DFT-PBEsol run on cubic FeRe₇ in Fm3̄m, same cell size and shape as Mn₇Fe finished: magnetic moment per atom = 0.00 μ_B/atom
DFT-PBEsol run on monoclinic Al₂Ga₃N₃P₂ in Cm finished: mean atomic volume = 14.1 Å³/atom
MACE-MPA-0 (machine-learned potential) run on AlSiTaO6 in P42nm finished: shear modulus (VRH average) = 139.8 GPa, Young's modulus (Voigt–Reuss–Hill average) = 347.9 GPa, C11 = 321.9 GPa, C12 = 166.9 GPa, C13 = 147.2 GPa, C33 = 506.6 GPa
DFT-PBEsol run on orthorhombic AlIr₂Pt₃ in Cmmm finished: near-Fermi-level density of states (DOS, window half-width ≈ 0.4 eV) = 1.007 states/eV per atom, shear modulus (VRH average) = 103.3 GPa, Young's modulus (Voigt–Reuss–Hill average) = 276.2 GPa, VRH Poisson's ratio = 0.337, longitudinal wave velocity of the polycrystalline aggregate = 4.692 km/s, polycrystalline transverse sound velocity = 2.326 km/s
DFT-r2SCAN run on orthorhombic PdAg₂Se₂ in Immm finished: volumetric mass density = 8.071 g/cc, mean nearest-neighbour distance = 2.680 Å, unit-cell edge length a = 3.567 Å, b = 7.160 Å, unit cell dimension c = 7.735 Å, ⟨dNN⟩ (Ag site, 17-fold coordination) = 3.407 Å
DFT (LDA) run on Co3Pt2PdNi2 in Pmmm finished: magnetic moment per atom = 1.01 μ_B/atom
PET-OMat-S (machine-learned potential) run on orthorhombic Li₄Y₃Ge₄ in Immm finished: shear modulus (VRH average) = 47.28 GPa, Young's modulus (Voigt–Reuss–Hill average) = 112.5 GPa, VRH Poisson's ratio = 0.189, longitudinal wave velocity of the polycrystalline aggregate = 5.133 km/s, polycrystalline transverse sound velocity = 3.178 km/s, Debye temperature from elastic wave velocities = 391.9 K
DFT-PBEsol run on trigonal ordered Cd₀.₅Zn₀.₅Se in P3m1, (0001)-plane biaxial strain: -2.4% (remark: without LO-TO splitting) finished: ω_max(Γ) = 215 cm⁻¹
MACE-MPA-0 (machine-learned potential) run on monoclinic Zn₂SnCuO₄ in P2/m (remark: without LO-TO splitting) finished: ω_max(Γ) = 620 cm⁻¹
DFT-r2SCAN run on tetragonal Ni₄Rh in I4/mmm, (001)-plane biaxial strain: -1% finished: magnetic moment per atom = 0.79 μ_B/atom
DFT-PBEsol run on monoclinic CoRh₃Ru₄ in Pm, (001)-plane biaxial strain: -0.8% finished: magnetic moment per atom = 0.21 μ_B/atom
rev-vdW-DF2 run on TaSn3S5Te3 in P3m1 finished: enthalpy of formation = -0.35 eV per atom
PET-OMat-S (machine-learned potential) run on trigonal Cr₂Ta₄C₃ in P3m1 finished: mean atomic volume = 12.6 Å³/atom
DFT-PBEsol run on rhombohedral BiBaF₆ in R3̄m finished: mean atomic volume = 16.1 Å³/atom
r2SCAN+D3(BJ) run on monoclinic C₄H₉N₇ in P2₁/m, at p = 4 GPa finished: maximum first-shell bond length around hydrogen = 1.077 Å, volumetric change = -15.27 %
GFN1-xTB (tight binding) run on ZrTi3Se12 in Cm, +1% uniaxial strain along [100] finished: mean atomic volume = 19.1 Å³/atom
DFT-r2SCAN run on PbIn2SnO6 in R-3, at 6 GPa finished: electron effective mass m* = 0.31 m_0
WC run on hexagonal Bi₃Se₃O in P6₃/m (remark: doubtful) finished: near-Fermi-level density of states (DOS, window half-width ≈ 0.4 eV) = 0.304 states/eV per atom
DFT-PBEsol run on hexagonal GaNbTiC in P6̄m2 finished: mean atomic volume = 13.7 Å³/atom
SG4 run on CdPb4SeTe4 in Imm2 finished: bulk modulus = 41 GPa
DFT-r2SCAN run on ScInS2 in P-3m1 finished: mean atomic volume = 23.1 Å³/atom
AM05 run on trigonal AlAgBaF₆ in P312 (remark: doubtful: it includes the strain energy of another functional's geometry) finished: enthalpy of formation = -3.10 eV per atom
DFT-PBEsol run on cubic MnY₂S₄ in Fd3̄m, uniaxial strain ∥ [001]: +3% finished: harmonic mean of the directional hole effective masses = 0.420 m_0, largest local spin magnetic moment μ_spin = 4.234 Bohr magnetons, magnetocrystalline anisotropy K per atom (K > 0 for an easy axis) = -0.001 meV atom⁻¹, Ku = -0.006 MJ/m³, M_orb for the most magnetic atomic species = 0.003 Bohr magnetons, ΔE vs. the undeformed cell = 3.604 meV atom⁻¹
DFT-PBEsol run on orthorhombic sodium tantalum oxide in Pnma finished: mean atomic volume = 11.8 Å³/atom; vs experiment: volume 12.54 Å³/atom (diffraction)
DFT-r2SCAN run on orthorhombic CuCo₃Hf₈ in C222 finished: mean atomic volume = 17.9 Å³/atom
DFT-PBEsol run on monoclinic InYBi₂O₆ in Pc, (001)-plane biaxial strain: -1.2% (remark: doubtful) finished: harmonic mean of the directional hole effective masses = 2.197 m_0
MS1 run on monoclinic VZr₂S₄Te₂ in Cm finished: near-Fermi-level density of states (DOS, window half-width ≈ 0.2 eV) = 0.344 states/eV per atom, spin polarization near the Fermi level = 56.71 %, largest local spin magnetic moment μ_spin = 1.554 Bohr magnetons
r2SCAN-L run on SnGeIn4Se8 in R3m finished: mean atomic volume = 28.3 Å³/atom
PBEsol+D3 run on monoclinic ordered Mg₂TeI₁.₅Br₀.₅ in Cm finished: calculated direct gap Eg,dir = 1.487 eV
MACE-MPA-0 (machine-learned potential) run on Ti2Co4GeAl in P4/mmm finished: enthalpy of formation = -0.46 eV per atom
HLE17 run on TiFeCoSi in P4222 (remark: doubtful) finished: magnetic moment per atom = 0.26 μ_B/atom; vs experiment: TiFeCoSi (F-43m): saturation moment per atom 0.3108 μB (magnetometry)
PBEsol+DMFT run on tetragonal ZnCoBa₂N in P4/mmm finished: maximum PM-phase persistent d-shell moment = 0.668 Bohr magnetons, largest instantaneous d-shell moment m_inst = 1.652 Bohr magnetons, mass enhancement m*/m = 1.616